Calculated properties

When CsCl-type TlI (space group Pm-3m) is calculated with GGA-PBE, the lattice constant a is 4.279 Å, the density is 7.023 g/cm³ and the mean distance to the nearest neighbour is 3.705 Å. In experiments on it, a = 4.198 Å (CsCl type) and the density is 7.45 g/cm³ (cubic, calculated from unit cell). When orthorhombic VMn5As4 (space group Cmc2_1) is calculated with GGA-PBE, the lattice constant a is 3.486 Å, the lattice constant b is 13.05 Å and the lattice constant c is 12.80 Å. When rhombohedral RuCo2PtSi8 (space group R3m) (-2% (0001) biaxial strain) is calculated with GGA-PBE, the lattice constant a is 3.782 Å, the lattice constant c is 40.89 Å, the density is 6.280 g/cm³, the mean distance to the nearest neighbour is 2.336 Å, the shortest distance from Co to its first shell of neighbours is 2.248 Å and the longest distance from Co to its first shell of neighbours is 2.354 Å. When tetragonal ZnBi2O6 (space group P4_2/mnm) is calculated with GGA-PBE, the lattice constant a is 4.939 Å, the lattice constant c is 9.932 Å, the density is 7.940 g/cm³, the mean distance to the nearest neighbour is 2.120 Å, the shortest distance from O to its first shell of neighbours is 2.114 Å and the longest distance from O to its first shell of neighbours is 2.158 Å. Experiment gives ZnBi2O6 (P42/mnm) a = 4.841, c = 9.751 Å (trirutile, X-ray diffraction). When trigonal TiPtP2F2 (space group P3m1) (at 1.5 GPa) is calculated with rev-vdW-DF2, the lattice constant a is 3.282 Å, the lattice constant c is 10.38 Å, the density is 5.882 g/cm³, the mean distance to the nearest neighbour is 2.284 Å and the mean distance from the Ti site to its 6 nearest neighbours is 2.293 Å. When trigonal Sc2Ge2Te5 (space group P-3m1) (+0.5% [11-20] uniaxial strain) is calculated with rev-vdW-DF2, the lattice constant a is 4.171 Å, the lattice constant c is 17.03 Å, the density is 5.632 g/cm³, the mean distance to the nearest neighbour is 2.916 Å, the shortest distance from Te to its first shell of neighbours is 2.843 Å and the longest distance from Te to its first shell of neighbours is 3.069 Å. When cubic Rb2SiF6 (space group Fm-3m) is calculated with GGA-PBEsol, the lattice constant a is 8.405 Å, the density is 3.501 g/cm³, the mean distance to the nearest neighbour is 1.991 Å, the shortest distance from Rb to its first shell of neighbours is 2.998 Å and the longest distance from Rb to its first shell of neighbours is 2.998 Å. As measured, it has a = 8.392 Å (single crystal, 100 K, single-crystal X-ray diffraction) and a density of 3.3383 g/cm³ (293 K). When NbW3S2Se6 (space group P3m1) is calculated with r2SCAN+D3(BJ), the lattice constant a is 3.302 Å, the lattice constant c is 25.61 Å, the density is 8.120 g/cm³, the mean distance to the nearest neighbour is 2.506 Å, the shortest distance from Se to its first shell of neighbours is 2.530 Å and the longest distance from Se to its first shell of neighbours is 2.566 Å. When cubic MoMnCoAl (space group P-43m) is calculated with GGA-PBE, the lattice constant a is 5.873 Å. We ran LDA on MnVO4 (space group Cmcm) (+1.5% uniaxial strain along [100]) and found that its lattice constant a is 5.567 Å, its lattice constant b is 8.077 Å, its lattice constant c is 5.616 Å, its density is 4.468 g/cm³, its mean distance to the nearest neighbour is 1.741 Å and its shortest distance from Mn to its first shell of neighbours is 1.854 Å. When a freestanding sheet of Sb2Te3 is calculated with GGA-PBEsol, the lattice constant a is 4.237 Å, the mean distance to the nearest neighbour is 3.013 Å and the height between the outermost atoms is 7.344 Å. When trigonal Ti2TaWCo8 (space group P3m1) is calculated with GGA-PBE, the lattice constant a is 4.728 Å, the lattice constant c is 7.654 Å, the density is 10.45 g/cm³ and the mean distance to the nearest neighbour is 2.467 Å. We ran r²SCAN on tetragonal GeSi7 (space group I-42m) and found that its lattice constant a is 5.465 Å, its lattice constant c is 10.93 Å, its density is 2.739 g/cm³ and its mean distance to the nearest neighbour is 2.359 Å. When trigonal Ge2Ga2Te5 (space group P-3m1) is calculated with rVV10, the lattice constant a is 4.198 Å, the lattice constant c is 16.84 Å, the density is 5.961 g/cm³, the mean distance to the nearest neighbour is 2.884 Å, the shortest distance from Ge to its first shell of neighbours is 2.945 Å and the longest distance from Ge to its first shell of neighbours is 3.036 Å. When monoclinic Ge2Sb2SeTe4 (space group Cm) is calculated with r²SCAN, the lattice constant a is 13.58 Å, the lattice constant b is 6.016 Å, the lattice constant c is 9.604 Å, the density is 5.779 g/cm³, the mean distance to the nearest neighbour is 2.761 Å and the β of the conventional cell is 134.3 °. When Cd2SSe (space group R3m) (-3% biaxial strain in the (0001) plane) is calculated with GGA-PBEsol, the lattice constant a is 4.086 Å, the lattice constant c is 21.25 Å, the density is 5.447 g/cm³, the mean distance to the nearest neighbour is 2.531 Å, the shortest distance from Cd to its first shell of neighbours is 2.506 Å and the longest distance from Cd to its first shell of neighbours is 2.619 Å. We ran GGA-PBE on Ti (space group P6/mmm) and found that its lattice constant a is 4.580 Å, its lattice constant c is 2.831 Å, its density is 4.636 g/cm³, its mean distance to the nearest neighbour is 2.707 Å, its shortest distance from Ti to its first shell of neighbours is 2.644 Å and its longest distance from Ti to its first shell of neighbours is 2.999 Å. Experimentally, it has a = 4.613, c = 2.825 Å (5.7 K, X-ray diffraction). Experimentally, Ti (hcp, P63/mmc) has a density of 4.506 g/cm³ (298 K). When monoclinic GaAlO3 (space group Cm) (-3% (001) biaxial strain) is calculated with GGA-PBEsol, the lattice constant a is 11.68 Å, the lattice constant b is 2.894 Å, the lattice constant c is 5.859 Å, the density is 5.001 g/cm³, the mean distance to the nearest neighbour is 1.816 Å and the shortest distance from Ga to its first shell of neighbours is 1.814 Å. When tetragonal Pb3MgO4 (space group P4/mmm) is calculated with rVV10, the lattice constant a is 3.547 Å, the lattice constant c is 11.03 Å, the density is 8.496 g/cm³ and the mean distance to the nearest neighbour is 2.261 Å. We ran GGA-PBEsol on Sn2Si3C4Ge (space group R3m) and found that its lattice constant a is 3.417 Å, its lattice constant c is 42.70 Å, its density is 5.105 g/cm³, its mean distance to the nearest neighbour is 1.994 Å, its shortest distance from Ge to its first shell of neighbours is 2.260 Å and its longest distance from Ge to its first shell of neighbours is 2.260 Å. We ran PBE+D3(BJ) on NiPS3 (space group C2/m) (-1% biaxial strain in the (001) plane) and found that its lattice constant a is 5.691 Å, its lattice constant b is 9.861 Å, its lattice constant c is 6.466 Å, its density is 3.555 g/cm³, its mean distance to the nearest neighbour is 2.105 Å and its shortest distance from Ni to its first shell of neighbours is 2.394 Å. Experimentally, NiPS3 (monoclinic layered, C2/m) has a = 5.815, b = 10.087, c = 6.627 Å (powder XRD, on the paper's own axes). When a sheet of TiNI (+1% uniaxial strain along a shortest lattice vector) is calculated with GGA-PBEsol, the lattice constant a is 3.528 Å, the lattice constant b is 3.933 Å, the mean distance to the nearest neighbour is 2.269 Å, the height between the outermost atoms is 5.721 Å, the shortest distance from N to its first shell of neighbours is 1.999 Å and the longest distance from N to its first shell of neighbours is 2.023 Å. We ran r²SCAN on stannite Cu2ZnSnSe4 and found that its lattice constant a is 5.690 Å, its lattice constant c is 11.42 Å, its density is 5.631 g/cm³ and its mean distance to the nearest neighbour is 2.439 Å. In experiments on it, a = 5.688, c = 11.401 Å (powder XRD) and the density is 5.675 g/cm³ (stannite, 300 K, X-ray). When CaCu5-type LaCo5 (space group P6/mmm) (-0.75% biaxial strain in the (0001) plane) is calculated with GGA-PBE, the lattice constant a is 4.998 Å, the lattice constant c is 3.986 Å, the density is 8.348 g/cm³, the mean distance to the nearest neighbour is 2.531 Å, the shortest distance from Co to its first shell of neighbours is 2.461 Å and the longest distance from Co to its first shell of neighbours is 2.499 Å. Experimentally, unstrained LaCo5 (CaCu5 type, P6/mmm) has a = 5.105, c = 3.996 Å. Experimentally, unstrained LaCo5 (P6/mmm) has a density of 8.03 g/cm³ (approximate). When AlB5N6 (space group P-6m2) (at 0.5 GPa) is calculated with PBE+D3(BJ), the lattice constant a is 2.646 Å, the lattice constant c is 19.16 Å, the density is 2.358 g/cm³, the mean distance to the nearest neighbour is 1.528 Å, the shortest distance from B to its first shell of neighbours is 1.528 Å and the longest distance from B to its first shell of neighbours is 1.528 Å. When tetragonal ScP2S4I (space group P4/mmm) (at 4.5 GPa) is calculated with r²SCAN, the lattice constant a is 4.386 Å, the lattice constant c is 9.468 Å, the density is 3.300 g/cm³, the mean distance to the nearest neighbour is 2.360 Å, the shortest distance from S to its first shell of neighbours is 2.264 Å and the longest distance from S to its first shell of neighbours is 2.264 Å. We ran GGA-PBEsol on TaNbO5 (space group I4mm) (at 4 GPa) and found that its lattice constant a is 5.218 Å, its lattice constant c is 9.418 Å, its density is 4.582 g/cm³, its mean distance to the nearest neighbour is 1.887 Å, its shortest distance from O to its first shell of neighbours is 1.863 Å and its longest distance from O to its first shell of neighbours is 1.913 Å. We ran PBE+U on orthorhombic PdMnBO4 (space group Pnma) and found that its lattice constant a is 7.065 Å, its lattice constant b is 6.247 Å and its lattice constant c is 8.675 Å. When anti-CdI2-type Ag2O (+1.5% (0001) biaxial strain) is calculated with r²SCAN, the lattice constant a is 3.226 Å, the lattice constant c is 4.793 Å, the density is 8.910 g/cm³, the mean distance to the nearest neighbour is 2.318 Å, the shortest distance from Ag to its first shell of neighbours is 2.318 Å and the longest distance from Ag to its first shell of neighbours is 2.318 Å. In the lab, Ag2O (CdI2 type, P-3m1) shows a = 3.072, c = 4.941 Å (phase obtained at high temperature and pressure). In the lab, unstrained Ag2O (cubic, Pn-3m) shows a density of 7.14 g/cm³ (289.65 K). When tetragonal V4MnSb2 (space group I4/mcm) is calculated with GGA-PBE, the lattice constant a is 10.06 Å and the lattice constant c is 4.566 Å. We ran GGA-PBEsol on SnGeSiSe6 (space group P2) (-0.8% biaxial strain in the (100) plane) and found that its lattice constant a is 6.868 Å, its lattice constant b is 7.532 Å, its lattice constant c is 6.904 Å, its density is 3.641 g/cm³, its mean distance to the nearest neighbour is 2.349 Å and its shortest distance from Ge to its first shell of neighbours is 2.374 Å. We ran rVV10 on hexagonal Ge2Sb2Te5 (space group P-3m1) and found that its lattice constant a is 4.349 Å, its lattice constant c is 17.38 Å, its density is 5.990 g/cm³, its mean distance to the nearest neighbour is 3.043 Å, its shortest distance from Te to its first shell of neighbours is 3.035 Å and its longest distance from Te to its first shell of neighbours is 3.251 Å. Experiment gives it a = 4.216, c = 17.174 Å (hexagonal) and a density of 6.35 g/cm³ (trigonal, single crystal, X-ray density).